crystal & space group & case & theory & result & experimental value \\
\hline
Sc$_{7}$Zr$_{10}$Ru$_{3}$ & P1, No. 1 & - & DFT-r2SCAN & density 5.95 g/cm³; energy above competing phases 139 meV/atom; cohesive energy 5.30 eV/atom; states at Fermi level 1.05 per eV per atom & - \\
alpha-NaFeO2-type potassium bismuth sulfide & - & - & r2SCAN, of the electrons alone, at long wavelengths & refractive index 2.628; birefringence 0.765 & - \\
Nb3CS2 & R-3m & - & DFT-r2SCAN & density 6.83 g/cm³; energy above competing phases 49 meV/atom; cohesive energy 6.45 eV/atom; states at Fermi level 0.48 per eV per atom & - \\
Sr$_{4}$NiPd & Pmc2$_{1}$, No. 26 & wavelength: 633, thickness: 10 & DFT-PBEsol & mean absorption of a small sphere in water from 400 to 700 nm 37.4 μm² per μm³; mean absorption of a small sphere in water from 700 to 1350 nm 8.0 μm² per μm³; mean ε2 of the transitions between bands from 800 to 2500 nm 29.4 & - \\
Sr$_{2}$Ca$_{3}$Ga$_{5}$Si$_{5}$ & P$\bar{6}$m2, No. 187 & - & r2SCAN+rVV10 & spin polarisation of the current, negative for the minority spin 0.0 %; root-mean-square Fermi velocity 5.08 10⁵ m/s; lowest plasma frequency of any direction 2.37 eV; resistivity times mean free path 21.9 10⁻¹⁶ Ω m²; resistivity times mean free path, along the best axis 17.8 10⁻¹⁶ Ω m²; resistivity times mean free path, along the worst axis 40.5 10⁻¹⁶ Ω m² & - \\
Li$_{5}$Bi$_{6}$ & Immm, No. 71 & - & PBEsol with the coupling to phonons & Sommerfeld coefficient γ 16.09 mJ/(mol K²) & - \\
cesium niobate & P2$_{1}$/c, No. 14 & - & DFT-r2SCAN & volume 19 Å³/atom & volume 18.67 Å³/atom (diffraction) \\
RbSrAu$_{2}$Sb$_{2}$ & P$\bar{3}$m1, No. 164 & - & r2SCAN+rVV10 & energy above competing phases 2 meV/atom; states at Fermi level 0.21 per eV per atom & - \\
B27 titanium monosilicide & - & - & DFT-r2SCAN & net moment 0.0 μB/atom & - \\
RbMoO$_{3}$F & Cm, No. 8 & gap: HSE06 & the Bethe-Salpeter equation (on r2SCAN's bands) & binding energy of the lowest singlet exciton by the Bethe-Salpeter equation 1.777 eV; height of the first bright exciton above the lowest singlet 723 meV; total oscillator strength of the first bright exciton 0.29 per nm³; best-polarised oscillator strength of the first bright exciton 0.9 per nm³; height of the lowest singlet exciton above the lowest triplet 294.1 meV & - \\
SrPbS2 & P4/mmm & - & vdW-DF-cx & calculated band gap 0.8 eV & - \\
LaBi$_{3}$O$_{4}$S$_{2}$ & Pc, No. 7 & - & at 0 K, r2SCAN & largest clamped Pockels coefficient r 19.45 pm/V; clamped n³r in the best direction 398.7 pm/V; largest clamped n³r over the permittivity along the field 8.94 pm/V & - \\
TiRe$_{2}$Si & Fm$\bar{3}$m, No. 225 & - & BEEF-vdW & density 13.13 g/cm³; states at Fermi level 0.78 per eV per atom & - \\
LiV2ReO9 & P-3m1 & - & DFT-r2SCAN & density 3.51 g/cm³; energy above competing phases 42 meV/atom; cohesive energy 5.60 eV/atom & - \\
PSI & P2$_{1}$/c, No. 14 & - & HSE06+D3 & calculated band gap 2.8 eV & - \\
Ga$_{4}$P$_{4}$Se$_{3}$S$_{13}$ & P1, No. 1 & - & r2SCAN+rVV10 & calculated band gap 2.2 eV & - \\
Zr3Nb2Al3B & P63/mcm & - & a learned potential, at 300 K with vibrations, on a structure that the potential relaxed and DFT didn't & volume at 300 K with vibrations by a learned potential 17.48 Å³ per atom & - \\
ZrTiAs & I4/mmm, No. 139 & - & r2SCAN+rVV10 & spin polarisation of the current, negative for the minority spin 0.0 % & - \\
ZnSi(BO$_{3}$)$_{2}$ & R$\bar{3}$, No. 148 & - & DFT-HSE06 & calculated band gap 7.3 eV & - \\
SrCdGe$_{2}$O$_{6}$ & R3, No. 146 & - & DFT-HSE06 & net moment 0.0 μB/atom & - \\
NaPd & Pm$\bar{3}$m, No. 221 & - & DFT-r2SCAN & energy of formation 0.1 eV/atom & - \\
RbKTeSe$_{2}$ & Cmc2$_{1}$, No. 36 & - & DFT-r2SCAN & energy of formation -1.0 eV/atom & - \\
AcPt$_{2}$ & P6/mmm, No. 191 & - & DFT-r2SCAN & energy of formation -1.1 eV/atom & - \\
potassium sodium niobate & R3, No. 146 & - & r2SCAN+rVV10 & calculated least direct gap 2.83 eV & - \\